Compound; Space group; System; Method; Remark; Result; experiment
TiFe2BaO6; R3, No. 146; +2% strain along [0001], no Poisson relaxation; r2SCAN meta-GGA; doubtful; conduction-band effective mass 4.64 m₀; -
TaHfCSi; R3m, No. 160; -; PET-OMat-S (machine-learned potential); -; "G_VRH 43.63 GPa; polycrystalline Young's modulus (Hill) 121.0 GPa; second-order elastic constant C11 262.3 GPa; second-order elastic constant C12 124.2 GPa; second-order elastic constant C13 135.8 GPa; second-order elastic constant C33 290.9 GPa"; -
cubic HfO2; Fm-3m; at 4 GPa; rSCAN; -; average volume per atom 10 Å^3/atom; HfO2 (Fm-3m) at ambient pressure: volume 11.15 Å³/atom (diffraction)
LiTi2MnF10; Fdd2; -; r2SCAN meta-GGA; -; magnetic moment 0.3 μB per atom; -
AlGa2P3; I-4m2, No. 119; -; DFT-LDA; -; "mh* (harmonic average over directions) 0.246 m₀; G_VRH 53.70 GPa; polycrystalline Young's modulus (Hill) 134.3 GPa; second-order elastic constant C11 171.3 GPa; second-order elastic constant C12 33.28 GPa"; -
Tl; P63/mmc; -; GGA-PBE; -; "unit-cell edge length a 3.617 Å; longest Tl bond length in the first coordination shell 3.617 Å"; a = 3.46, c = 5.53 Å (hexagonal)
Bi2Al4AsSb; P-42m, No. 111; -; PET-OMAD-S (machine-learned potential); -; "second-order elastic constant C44 31.47 GPa; Voigt-Reuss-Hill Poisson ratio ν_VRH 0.281; polycrystalline longitudinal sound velocity 3.952 km s⁻¹; vt (polycrystal) 2.181 km s⁻¹; Debye temperature ΘD from the average sound velocity 236.1 K"; -
ZrWTa4C6; P3m1, No. 156; -; GGA-PBE; -; ΔHf -0.6 eV atom⁻¹; -
MoSSe; P-6m2, No. 187; -2.25% isotropic strain within the (0001) plane; DFT-LDA; -; "E_strained − E_unstrained 16.26 meV/atom; average in-plane normal stress (+ tensile, − compressive) -6.487 GPa"; -
Ga9NiRh; Pc, No. 7; -; GGA-PBE; -; "unit-cell edge length a 6.416 Å; lattice constant b 6.423 Å; cell length c 8.836 Å; β (conventional cell) 92.90 degrees"; -
AgCu2Al; F-43m; at 1.5 GPa; EAM (force field); -; average volume per atom 14 Å^3/atom; -
Hf4S5Te3; Pm, No. 6; +1.5% [010] uniaxial strain; PBE+D3(BJ); -; "unit-cell edge length a 6.376 Å; lattice constant b 3.758 Å; cell length c 12.47 Å; ρ 6.995 g/cm3; average nearest-neighbor distance 2.613 Å; minimum first-shell distance around Hf 2.514 Å"; -
face-centered cubic Nb; -; -; GFN1-xTB (tight binding); -; average volume per atom 19 Å^3/atom; Nb (Im-3m): volume 18.56 Å³/atom (diffraction)
GeP; -; sheet; HSE06@PBE; -; calculated energy band gap 2.3 eV; -
Pd2TeSe3; Pc, No. 7; -3% isotropic strain within the (001) plane; optB86b-vdW; -; N(E) within ~0.4 eV of EF 0.506 states/eV per atom; -
TiHf3O8; P-43m, No. 215; -; revPBE; -; ΔHf -3.2 eV atom⁻¹; -